Simulation summary

Crystal	Symmetry	Case	Method	Remark	Result	experiment
La2O3	R-3c	-	r2SCAN	-	calculated bandgap 4.24 eV	La2O3 (P-3m1): band gap 5.5 eV (optical edge)
MnFeB3	Cmcm	(001) surface, 10.3 Å film	PBEsol	-	density of states within about 0.2 eV of the Fermi energy 0.543 states/eV per atom; near-EF spin polarization -24.11 %; largest on-site spin moment 2.265 μB	-
RuRhPt6	P4/mmm	neutral Ru vacancy, 32 atoms per supercell	r2SCAN	-	mean outward NN displacement Δr around the defect -0.029 Å; max. displacement of host atoms 0.047 Å	-
Si4Ge3Sn	C2	Sn-site Pb, substitution level 1/6	vdW-DF3-opt2	-	calculated energy gap between occupied and unoccupied states 0.000 eV	-
BaCa3O4	Pm-3m	-	LDA	doubtful: the cell and its end members may not have kept one structure	BaO–CaO mixing energy (Fm-3m endmembers as reference) 191.3 meV/atom	-
Fe2Ge	-	(110) film, ≈11 Å thick, Fe → Co substitution at the outermost Fe sites	BEEF-vdW	-	electron work function 4.81 eV	-
Ba2Sr7	P-31m	neutral H in an interstitial position, supercell of 27 atoms, under barium-rich conditions	SevenNet-l3i5+D3(BJ) (machine-learned potential)	-	formation energy -0.89 eV	-
Y3Sc4N7	R-3m	neutral Sc-on-Y antisite (site 2 of 2), 42-atom cell, from the pure elements	HSE06	doubtful: it includes the strain energy of another functional's geometry	formation energy -0.43 eV	-
CdSnO2	P21/m	(110) surface, 8.3 Å film	r2SCAN	-	CBM depth below vacuum 3.45 eV	-
Zn3SbI3	Pm	Sb-site As, substitution level 1/4	HSE06	-	calculated widest band gap in the vicinity of the Fermi level 1.962 eV; calculated energy gap between occupied and unoccupied states 1.962 eV	-
CoPt2	P-62m	(10-10)-oriented surface, thickness t = 12.6 Å	HISS	-	density of states within about 0.2 eV of the Fermi energy 0.276 states/eV per atom; near-EF spin polarization -26.00 %; largest on-site spin moment 2.567 μB	-
CaHf2Ir2	I4/mmm	(100)-oriented surface, thickness t = 4.4 Å	vdW-DF-cx	doubtful	density of states within about 0.2 eV of the Fermi energy 0.894 states/eV per atom	-
Ti4TaAl5	P4/mmm	-	PBEsol	without LO-TO splitting	maximum zone-center phonon frequency (no LO-TO splitting) 318 cm⁻¹	-
YScGa	P4/nmm	-	r2SCAN	-	density of states within about 0.2 eV of the Fermi energy 1.150 states/eV per atom	-
Ir	R-3m	(0001) surface, 13.3 Å film	r2SCAN+SOC	doubtful: it includes the strain energy of another functional's geometry	surface energy σ 2.29 J/m2	-
La4Cs4SeS3Te4	R3m	-	PET-OMAD-S (machine-learned potential)	-	bulk modulus K 30 GPa	-